orthorhombic GaIn4P2As3 [Imm2], +3% biaxial strain in the (001) plane, other dimensions held by SevenNet-l3i5+D3(BJ) (machine-learned potential) (remark: without LO-TO splitting) => top zone-centre optical mode 319 cm^-1
monoclinic NbAs2 [C2/m], -3% biaxial strain in the (100) plane by r2SCAN => lattice parameter a 9.408 Å, lattice parameter b 3.316 Å, unit cell dimension c 7.604 Å, mass per unit volume 7.705 g/cm³, average nearest-neighbor distance 2.587 Å, smallest first-neighbour distance of arsenic 2.443 Å [observed: NbAs2 (C2/m): a = 9.356, b = 3.383, c = 7.797 Å (powder X-ray diffraction, on the paper's own axes); unstrained NbAs2 (monoclinic, C2/m): density 7.41 g/cm³]
β-KrF2, at 1 GPa by WC => theoretical minimum direct energy gap 2.957 eV
tetragonal BaTi2As2O [P4/mmm] by PBEsol => average volume per atom 19.3 Å3/atom
PbLaO2Br [I4mm] by r2SCAN => formation energy -2.57 eV atom⁻¹
Cu4AgAl5 [P4/mmm] by AM05 => DOS near EF (about ±0.2 eV) 0.311 states/eV per atom
tetragonal CuMn2InS4 [I-42m] by r2SCAN+rVV10 => maximum local spin moment 4.221 μB
monoclinic PbNb2O6 [C2/m], -3% biaxial strain in the (001) plane by HSE06 (remark: without LO-TO splitting) => top zone-centre optical mode 865 cm^-1
rhombohedral Ga7P3As3Sb [R3m], +1.2% uniaxial strain along [0001] by r2SCANh => theoretical minimum direct energy gap 0.630 eV, strain energy 1.521 meV/atom, σ_uniaxial (tensile > 0) 1.808 GPa
orthorhombic Zn3SSeTe [Imm2] by PBEsol => hole conductivity effective mass (directional harmonic mean) 0.232 m_0, VRH shear modulus G 28.13 GPa, VRH-averaged elastic modulus E 73.45 GPa, polycrystalline Poisson's ratio ν (Hill average) 0.305, longitudinal wave speed cL in a polycrystal 4.380 km s⁻¹
tetragonal Al2S3 [I41md] by TASK => theoretical minimum direct energy gap 4.562 eV [observed: Al2S3 (α, P61): band gap 4.1 eV (300 K)]
monoclinic Pb2Sn2Se2TeS [Cm] by HSE06 => theoretical energy gap 0.58 eV
tetragonal Li2GaVO4 [I-4] by PBEsol => bulk modulus B 87 GPa
C16 Zr2Ni by EAM (force field) => average volume per atom 17.8 Å3/atom [observed: volume 18.32 Å³/atom (diffraction)]
rhombohedral CsKH2 [R3m] by B3LYP => average volume per atom 28.4 Å3/atom
trigonal Mn2RuC6P6 [P-31m] by r2SCAN (remark: not the ground state) => maximum local spin moment 4.278 μB
orthorhombic Ti5Pb [Cmmm] by MACE-MPA-0 (machine-learned potential) => average volume per atom 18.3 Å3/atom
CdHg2ZnS4 [Cm] by MACE-MPA-0 (machine-learned potential) => bulk modulus B 52 GPa
rhombohedral Na2SrSnI6 [R3] by r2SCAN => lowest zone-centre optic mode frequency (negative when imaginary) 34.80 cm^-1, average high-frequency dielectric constant 3.978, static refractive index n(0) averaged over directions 1.995, ne − no 0.008
hexagonal BaCu2 [P6/mmm] by r2SCAN => formation energy 0.01 eV atom⁻¹
SnSi2Ge [Imm2] by PET-OMat-S (machine-learned potential) => average volume per atom 24.7 Å3/atom
hexagonal CaP [P-62m] by r2SCAN => lowest zone-centre optic mode frequency (negative when imaginary) 147.8 cm^-1, lattice thermal conductivity (κxx + κyy + κzz)/3 at room temperature 8.391 W/(m K), in-plane (⊥ c) lattice thermal conductivity at room temperature 8.318 W/(m K), κL,c(300 K) 8.535 W/(m K), lattice thermal conductivity (κxx + κyy + κzz)/3 at room temperature with one isotope per element 8.553 W/(m K)
triclinic Ge3Se4O2 [P1], +2.4% biaxial strain in the (010) plane, other dimensions held by PET-OMAD-S (machine-learned potential) => strain energy 6.109 meV/atom, mean in-plane stress (negative in compression) 1.708 GPa
Hf3ZrSb2 [C2/m] by r2SCAN => mass per unit volume 10.90 g/cm³, average nearest-neighbor distance 2.900 Å, mean interatomic distance between zirconium and its 5 nearest neighbouring atoms 2.940 Å, mean interatomic distance between hafnium and its 5 nearest neighbouring atoms 2.945 Å